Simulation summary

DFT (PBEsol) gives ordered Sc0.5In0.5N [P4/mmm] (+3% [001] uniaxial strain) a strain energy of 6.940 meV atom⁻¹ and an applied uniaxial stress (σ > 0 for tension) of 6.159 GPa.
DFT (PBE) gives Rb2PbSeSO6 [R-3m] (on the lattice of Rb2CdSeSO6) (remark: doubtful) a direction-averaged hole mass mh (harmonic mean) of 4.901 m_0.
DFT (PBEsol) predicts that β-MoB2 has a formation enthalpy of -0.49 eV per atom. Experimentally, MoB2 (hexagonal, P6/mmm) has a formation enthalpy of -96.2 kJ/mol, or -0.332 eV/atom (298 K).
DFT (PBE) predicts that In3GaSb4 [R3m] (+2.25% uniaxial strain along [0001]) has a mean atomic volume of 35.4 Å3/atom.
rev-vdW-DF2 gives ScGe2SbTe5 [P3m1] (+1.2% [11-20] uniaxial strain) a mean atomic volume of 29.3 Å3/atom.
MACE-MPA-0 (machine-learned potential) predicts that Al3N2As [Imm2] has a mean atomic volume of 13.7 Å3/atom.
AM05 predicts that a nanosheet of NbWS4 (biaxial in-plane strain ε = +3.6%) has a density of states N(E) averaged over approximately EF ± 0.2 eV of 0.400 states/eV per atom, a strain energy of 36.57 meV atom⁻¹ and an avg. in-plane σ2D (tension > 0) of 5.071 N/m.
GFN1-xTB (tight binding) predicts that ZrPt2Se6 [P-3m1] (remark: doubtful: it relaxed to a cell whose proportions differ from the given one's by over 8%) has a density of states N(E) averaged over approximately EF ± 0.2 eV of 0.401 states/eV per atom.
SevenNet-l3i5 (machine-learned potential) predicts that ordered PbGe0.5Si0.5O4 [Cmm2] (cell parameters taken from Sn2GeSiO8) has a lowest zone-centre optic mode frequency (negative when imaginary) of 38.65 1/cm.
DFT (PBE) gives TiWN2 [R-3m] (under 3 GPa pressure) an a of 2.997 Å, a c-axis length of 15.11 Å, a density of 11.01 g/cm³, an average distance from each atom to its closest neighbor of 2.124 Å, a distance from titanium to the closest atom in its first coordination shell of 2.107 Å and a longest Ti–neighbour distance in the first coordination sphere of 2.107 Å.
DFT-LDA gives a nanosheet of Al4N3Cl3 (remark: doubtful) an E_vac − E_CBM of 3.45 eV.
vdW-DF-cx predicts that ordered Si0.5Ge0.5 [P6_3/mmc] has a density of states N(E) averaged over approximately EF ± 0.2 eV of 0.340 states/eV per atom.
PBE+U gives perovskite CaMnO3 [Pnma] a largest single-site spin moment (m_max) of 3.160 Bohr magnetons. As measured, it has an ordered moment of 2.6 μB (perovskite, for Mn, neutron diffraction).
MACE-MPA-0 (machine-learned potential) predicts that Na2PO8Cl [P3] (-3% [0001] uniaxial strain) has a mean atomic volume of 24.6 Å3/atom.
revTPSS gives MgIn [P4/mmm] (-2% (110) biaxial strain) a mean atomic volume of 21.9 Å3/atom. As measured, unstrained MgIn (P4/mmm) has a volume of 23.03 Å³/atom (diffraction).
PET-OMat-S (machine-learned potential) predicts that ordered GaP0.5As0.5 [R3m] has a mean atomic volume of 22.3 Å3/atom.
GW (G0W0@PBE) gives TiSiC2 [P3m1] (-3% [0001] uniaxial strain) (remark: doubtful: the step to a band edge, which was taken from another method's bands, may not hold here) a computed energy gap of 1.78 eV.
DFT (PBE) predicts that NaMgBO3 [C2/c] has an a of 5.057 Å, a cell parameter along the b axis of 8.878 Å, a c-axis length of 5.580 Å, a density of 2.850 g/cm³, an average distance from each atom to its closest neighbor of 1.696 Å and a β (conventional cell) of 99.31 degrees. As measured, NaMgBO3 (C2/c) has a = 5.013, b = 8.801, c = 5.528 Å (295 K, powder X-ray diffraction, on the paper's own axes).
DFT (PBEsol) predicts that Hg2Ga [P-62m] has a total density of states (TDOS) at EF of 0.371 states/eV per atom.
DFT (PBEsol) gives Zr2Fe [I4/mcm] (+0.5% uniaxial strain along [100]) a mean atomic volume of 18.0 Å3/atom. Experimentally, unstrained Zr2Fe (I4/mcm) has a volume of 19.01 Å³/atom (diffraction).
DFT (PBE) predicts that Cd2Sn2S3Te [Pmmm] (on the lattice of Pb2Sn2S3Te) has a density of states N(E) averaged over approximately EF ± 0.2 eV of 0.199 states/eV per atom.
DFT (PBE) gives W3Ta4 [R-3m] a density of states N(E) averaged over approximately EF ± 0.2 eV of 0.874 states/eV per atom.
GFN1-xTB (tight binding) predicts that R8 Ge has a density of states N(E) averaged over approximately EF ± 0.2 eV of 0.089 states/eV per atom and an energy relative to the lonsdaleite phase of 147.1 meV atom⁻¹.
DFT (PBEsol) gives Ge7Si5 [R3] a mean atomic volume of 21.5 Å3/atom.
DFT-LDA gives LaB5C [P4mm] a total density of states (TDOS) at EF of 0.203 states/eV per atom.
PET-OMat-S (machine-learned potential) predicts that Ti3Se2O4 [C2] (-3% biaxial strain in the (001) plane) has a strain energy of 5.558 meV atom⁻¹ and a ⟨σ∥⟩ (tension positive) of -1.165 GPa.
DFT-LDA gives rock-salt InN [Fm-3m] a compression modulus of 190 GPa. Experiment gives InN (Fm-3m) a bulk modulus of 170 GPa (rocksalt).
DFT (PBEsol) predicts that ordered Sn0.5Si0.5C [P3m1] has an elastic modulus C13 of 63.96 GPa, an elastic modulus C33 of 415.1 GPa and an elastic modulus C44 of 94.80 GPa.
DFT (PBEsol) predicts that Ta2W2CN3 [Cm] has a formation enthalpy of -0.38 eV per atom.
DFT (PBEsol) predicts that HfTiO4 [Pmc21] (+0.75% biaxial strain in the (100) plane) has a direction-averaged hole mass mh (harmonic mean) of 3.535 m_0, a strain energy of 0.865 meV atom⁻¹ and a ⟨σ∥⟩ (tension positive) of 1.093 GPa.
SevenNet-l3i5 (machine-learned potential) gives FeNi2O3 [P-3m1] (-0.8% (10-10) biaxial strain) (remark: not the ground state) a mean atomic volume of 9.7 Å3/atom.
PET-OMAD-S (machine-learned potential) predicts that MgZnPI [P3m1] has a mean atomic volume of 27.8 Å3/atom.